Simulation summary

delta-ZrH2 (Fm-3m, cubic)
functional: PET-MAD-S 1.6 (machine-learned potential)
remark: doubtful: the cell is unstable against strain in DFT
GH: 29.55 GPa
VRH Young's modulus: 80.35 GPa
single-crystal elastic constant C11: 110.7 GPa
single-crystal elastic constant C12: 87.52 GPa
single-crystal elastic constant C44: 54.21 GPa
VRH Poisson's ratio: 0.359

LaMn2C (lanthanum manganese carbide) (P6222, hexagonal)
functional: GGA-PBE
maximum spin magnetic moment on a single atom: 2.520 Bohr magnetons

CuO (copper oxide) (Fm-3m, cubic), 12 GPa
functional: PET-MAD-S 1.6 (machine-learned potential)
atomic volume: 8.7 Å³/atom
expt.: CuO (C2/c) at ambient pressure: volume = 10.11 Å³/atom (diffraction)

ordered W0.5Mo0.5O3 (P4mm, tetragonal), +2% (001) biaxial strain
functional: MACE-MPA-0 (machine-learned potential)
atomic volume: 14.9 Å³/atom

In2Si2O7 (C2/m, monoclinic), 6 GPa
functional: HSE06@PBE
calculated bandgap energy: 4.87 eV

SiC (P3m1), +2.4% biaxial strain in the (10-10) plane
functional: HSE06@PBE
calculated Eg (direct): 3.848 eV
expt.: unstrained SiC (cubic, F-43m): smallest direct gap = 6.0 eV (300 K)

Pt3Cu (Pmmm)
functional: LAK
DOS within ~0.2 eV of EF: 1.264 states/eV per atom

TlInClBr (P4mm, tetragonal)
functional: MACE-MPA-0 (machine-learned potential)
atomic volume: 32.7 Å³/atom